With GGA-PBE, we obtain for ordered Pt<sub>3</sub>In<sub>0.5</sub>Al<sub>0.5</sub> (P4/mmm) (under 1.5 GPa) an average DOS within approximately ±0.2 eV of the Fermi level of 0.718 states/eV per atom. Calculations on an ultrathin sheet of FeMnP<sub>2</sub>S<sub>6</sub> with GGA-PBEsol yield an average DOS within approximately ±0.2 eV of the Fermi level of 0.757 states/eV per atom, a degree of spin polarisation around E<sub>F</sub> of -3.85 % and a largest local spin magnetic moment μ<sub>spin</sub> of 3.893 μ_B. With r2SCAN meta-GGA, we obtain for L12 Pd<sub>3</sub>Fe an average DOS within approximately ±0.2 eV of the Fermi level of 0.617 states/eV per atom, an avg. Fermi velocity v<sub>F</sub> of 3.882 10⁵ m/s, a degree of spin polarisation around E<sub>F</sub> of -48.93 % and a largest local spin magnetic moment μ<sub>spin</sub> of 3.506 μ_B. Experiment gives Pd3Fe (Pm-3m) an ordered moment of 3 μB (for Fe, neutron diffraction). Calculations on RuBC (P-6m2) with RPBE (remark: not the ground state) yield an average DOS within approximately ±0.2 eV of the Fermi level of 0.690 states/eV per atom, an avg. Fermi velocity v<sub>F</sub> of 4.020 10⁵ m/s, a degree of spin polarisation around E<sub>F</sub> of -8.38 % and a largest local spin magnetic moment μ<sub>spin</sub> of 0.867 μ_B. Calculations on Mg<sub>3</sub>Sr (P6<sub>3</sub>/mmc) (+2.25% (0001) biaxial strain, out-of-plane dimension fixed) with GGA-PBE yield an average DOS within approximately ±0.2 eV of the Fermi level of 0.708 states/eV per atom and a direction-averaged in-plane stress σ<sub>ip</sub> (positive for tension) of 1.000 GPa. With DFT-LDA, we obtain for bcc elemental iron an average DOS within approximately ±0.2 eV of the Fermi level of 1.033 states/eV per atom, an avg. Fermi velocity v<sub>F</sub> of 4.124 10⁵ m/s, a degree of spin polarisation around E<sub>F</sub> of 36.77 % and a largest local spin magnetic moment μ<sub>spin</sub> of 2.024 μ_B. In the lab, it shows an ordered moment of 2.2 μB (for Fe, neutron scattering). With GGA-PBE, we obtain for bcc elemental barium an average DOS within approximately ±0.2 eV of the Fermi level of 1.235 states/eV per atom and an avg. Fermi velocity v<sub>F</sub> of 4.015 10⁵ m/s. Calculations on ordered CoPtSi<sub>0.5</sub>Ge<sub>0.5</sub> (P-6m2) with r2SCAN meta-GGA yield an average DOS within approximately ±0.2 eV of the Fermi level of 0.342 states/eV per atom, a degree of spin polarisation around E<sub>F</sub> of -19.46 % and a largest local spin magnetic moment μ<sub>spin</sub> of 1.670 μ_B. With GGA-PBEsol, we obtain for AgCuIn (Imma) an average DOS within approximately ±0.2 eV of the Fermi level of 0.288 states/eV per atom. Calculations on TaBGe<sub>2</sub> (R3m) with GGA-PBEsol yield an average DOS within approximately ±0.2 eV of the Fermi level of 0.298 states/eV per atom and an avg. Fermi velocity v<sub>F</sub> of 7.410 10⁵ m/s. With PBE+D3(BJ), we obtain for SnTiTe<sub>4</sub> (P2/m) an average DOS within approximately ±0.2 eV of the Fermi level of 0.523 states/eV per atom, a Voigt–Reuss–Hill shear modulus of 15.71 GPa and a Young's modulus (Voigt–Reuss–Hill average) of 41.36 GPa. With LAK, we obtain for gold dioxide (Fmmm) an average DOS within approximately ±0.2 eV of the Fermi level of 0.758 states/eV per atom and an avg. Fermi velocity v<sub>F</sub> of 2.533 10⁵ m/s. Calculations on rock-salt titanium(III) nitride with r2SCAN+rVV10 yield an average DOS within approximately ±0.2 eV of the Fermi level of 0.405 states/eV per atom, an avg. Fermi velocity v<sub>F</sub> of 7.372 10⁵ m/s, a Voigt–Reuss–Hill shear modulus of 203.6 GPa, a Young's modulus (Voigt–Reuss–Hill average) of 498.5 GPa, an elastic constant C<sub>11</sub> of 630.0 GPa and an elastic constant C<sub>12</sub> of 137.1 GPa. Experimentally, it has a shear modulus of 173 GPa (Brillouin scattering), a Young's modulus of 350 GPa, a C11 of 625 GPa (cubic) and a C12 of 165 GPa (cubic). With GGA-PBE, we obtain for VTaC<sub>2</sub> (P4/mmm) an average DOS within approximately ±0.2 eV of the Fermi level of 0.516 states/eV per atom, an avg. Fermi velocity v<sub>F</sub> of 5.096 10⁵ m/s, a Voigt–Reuss–Hill shear modulus of 207.8 GPa, a Young's modulus (Voigt–Reuss–Hill average) of 508.8 GPa, an elastic constant C<sub>11</sub> of 574.3 GPa and an elastic constant C<sub>12</sub> of 217.5 GPa. Calculations on an ultrathin sheet of ordered Hf<sub>0.5</sub>Ti<sub>0.5</sub>SeTe with GGA-PBE yield an average DOS within approximately ±0.2 eV of the Fermi level of 0.309 states/eV per atom. Calculations on Bi<sub>2</sub>Hg<sub>3</sub> (Pn-3m) (lattice fixed to that of Sn<sub>3</sub>Bi<sub>2</sub>) with DFT-LDA (remark: doubtful) yield an average DOS within approximately ±0.2 eV of the Fermi level of 0.615 states/eV per atom. With GGA-PBEsol, we obtain for VRu<sub>2</sub>N<sub>3</sub> (P-6) an average DOS within approximately ±0.2 eV of the Fermi level of 0.889 states/eV per atom. Calculations on Ni3CuIn2 (P-6m2) (at 3 GPa) with GGA-PBE yield an average DOS within approximately ±0.2 eV of the Fermi level of 0.510 states/eV per atom. Calculations on ordered Hf<sub>0.25</sub>Zr<sub>0.5</sub>Ti<sub>0.25</sub>Si (Pmm2) (under 9 GPa) with r2SCAN meta-GGA (remark: doubtful: the cell's symmetry or starting geometry may have kept it from a lower structure) yield an average DOS within approximately ±0.2 eV of the Fermi level of 0.431 states/eV per atom. Calculations on FeMnIn<sub>2</sub>O<sub>6</sub> (P-6m2) ([0001]–[1-100] shear strain: +3.38%) with GGA-PBE (remark: doubtful) yield an average DOS within approximately ±0.2 eV of the Fermi level of 0.129 states/eV per atom and a degree of spin polarisation around E<sub>F</sub> of -21.93 %. Calculations on TeSe<sub>3</sub> (P4/mmm) (under uniaxial strain of +0.8% in the [001] direction) with r2SCAN meta-GGA yield an average DOS within approximately ±0.2 eV of the Fermi level of 0.510 states/eV per atom, an avg. Fermi velocity v<sub>F</sub> of 12.43 10⁵ m/s and a uniaxial tensile stress (negative in compression) of 0.665 GPa. Calculations on TlCr<sub>2</sub> (I4/mmm) (uniaxial [001] strain of +1.5%, laterally clamped) with GGA-PBE yield an average DOS within approximately ±0.2 eV of the Fermi level of 0.995 states/eV per atom, an avg. Fermi velocity v<sub>F</sub> of 2.864 10⁵ m/s, an E<sub>strain</sub> of 1.491 meV/atom and a uniaxial tensile stress (negative in compression) of 2.032 GPa. With GGA-PBE, we obtain for AuInSSe (R3m) (at 2 GPa) an average DOS within approximately ±0.2 eV of the Fermi level of 0.473 states/eV per atom and an avg. Fermi velocity v<sub>F</sub> of 5.394 10⁵ m/s. With RPBE, we obtain for hcp Ag (P63/mmc) an average DOS within approximately ±0.2 eV of the Fermi level of 0.298 states/eV per atom and an avg. Fermi velocity v<sub>F</sub> of 13.16 10⁵ m/s.